Calculated properties

Compound, Symmetry, Case, measured, Method, Result
TiF4, I4/mmm, -, -, r2SCAN+rVV10, compression modulus 63 GPa
BeCo(SeO3)2, C2, -, -, r2SCAN+U, density ρ 4.19 g/cm^3
EuAlSiN3, Cc, -, -, r2SCAN, net spin moment 1.2 μB per atom
Ba2Cu2ThS5, C2/m, -, "band gap = 1.86 eV (single crystal, single-crystal optical measurement)", HSE06, calculated energy gap 1.7 eV
Cs2TlScF6, R3, -, -, r2SCAN, formation enthalpy -3.3 eV/atom
BaAlBO4, F-43m, -, -, HSE06, calculated energy gap 5.5 eV
CaPtAl2, Cmcm, -, -, r2SCAN, formation enthalpy -0.9 eV/atom
IrPb, P63/mmc, -, -, PBE, formation enthalpy 0.3 eV/atom
Lu2Mn3Se6, C222, -, -, r2SCAN+rVV10, volume per atom 25 Å^3/atom
zinc hydroxyfluoride (Zn(OH)F), P63mc, -, Zn(OH)F (Pnma): volume = 9.38 Å³/atom (diffraction), r2SCAN+rVV10, volume per atom 10 Å^3/atom
Hg5Al2Cl8, P-1, -, -, r2SCAN+D4, formation enthalpy -1.2 eV/atom
CsCuTe, P63/mmc, -, -, HSE06, calculated direct band gap 1.49 eV
MnAs2, I212121, -, -, r2SCAN, density ρ 5.07 g/cm^3; E_hull (compound itself excluded from the hull) 150 meV atom⁻¹; crystal binding energy relative to isolated atoms 3.14 eV/atom
GdAuTl, F-43m, -, -, r2SCAN, modulus of rigidity 17 GPa; Young's modulus (Y) 46 GPa
Cs4FeS5, Cmmm, -, -, r2SCAN+rVV10, formation enthalpy -1.1 eV/atom
Fe2Zr3Ta2O13, Cm, -, -, PBE, formation enthalpy -2.7 eV/atom
LaWRu4Ge3, I4mm, -, -, r2SCAN, volume per atom 17 Å^3/atom
CdClF, P31m, -, -, r2SCAN, density ρ 4.93 g/cm^3; crystal binding energy relative to isolated atoms 2.93 eV/atom
HgCdOCl2, P3m1, -, -, rev-vdW-DF2, density ρ 5.75 g/cm^3; E_hull (compound itself excluded from the hull) 106 meV atom⁻¹
GdCmO3, P-3m1, -, -, HSE06, calculated energy gap 4.8 eV
W2Re3Co3B4, Pm, no spin, -, r2SCAN, compression modulus 358 GPa
KBaSb, P63/mmc, -, -, "PBEsol's bands and phonons, by Fröhlich's formula", "Fröhlich polaron coupling constant (electron or hole, whichever is larger) 1.0"
Cs2ZrI6, Fm-3m, -, -, HSE06, calculated energy gap 2.6 eV
TlNi2SbTe2, P63/mmc, -, -, r2SCAN, modulus of rigidity 15 GPa; Young's modulus (Y) 40 GPa